NiPdGe2 [Pmn21], 2/2 SL; r2SCAN meta-GGA (remark: doubtful: it includes the strain energy of another functional's geometry); ΔEf -0.33 eV atom⁻¹
PbSnSSe [P4/mmm]; DFT (PBEsol); ΔEf -0.48 eV atom⁻¹
TaWMo2P4 [Pmm2]; DFT (PBE); ΔEf -0.67 eV atom⁻¹
MnP-type PdGe [Pnma]; MS2 (remark: doubtful: it includes the strain energy of another functional's geometry); ΔEf -0.50 eV atom⁻¹
Hf2GeSiS2 [P-4m2]; DFT (PBE) (remark: doubtful: it includes the strain energy of another functional's geometry); ΔEf -1.11 eV atom⁻¹
fct PtFe; DFT (PBE); ΔEf -0.23 eV atom⁻¹; vs experiment: formation enthalpy = -45.9 kJ/mol (give or take 0.02)
NiPtFe2 [P4/mmm], 4/4 SL; SevenNet-0 (machine-learned potential); ΔEf -0.11 eV atom⁻¹
MgGeP2 [I-42d]; r2SCAN meta-GGA; ΔEf -0.40 eV atom⁻¹
Hf2Zr2CN3 [C2/m], 2 + 2 superlattice; MS2 (remark: doubtful: it includes the strain energy of another functional's geometry); ΔEf -1.69 eV atom⁻¹
NaAgSe [P4/nmm]; optB88-vdW; ΔEf -0.65 eV atom⁻¹
ZrTiWN3 [P3m1]; PET-MAD-S 1.6 (machine-learned potential) (remark: doubtful: it relaxed to a cell whose proportions differ from the given one's by over 8%); ΔEf -1.23 eV atom⁻¹
In2Al2P2BiSb [Pm], 3/3 SL; DFT (PBEsol) (remark: doubtful: it includes the strain energy of another functional's geometry); ΔEf -0.04 eV atom⁻¹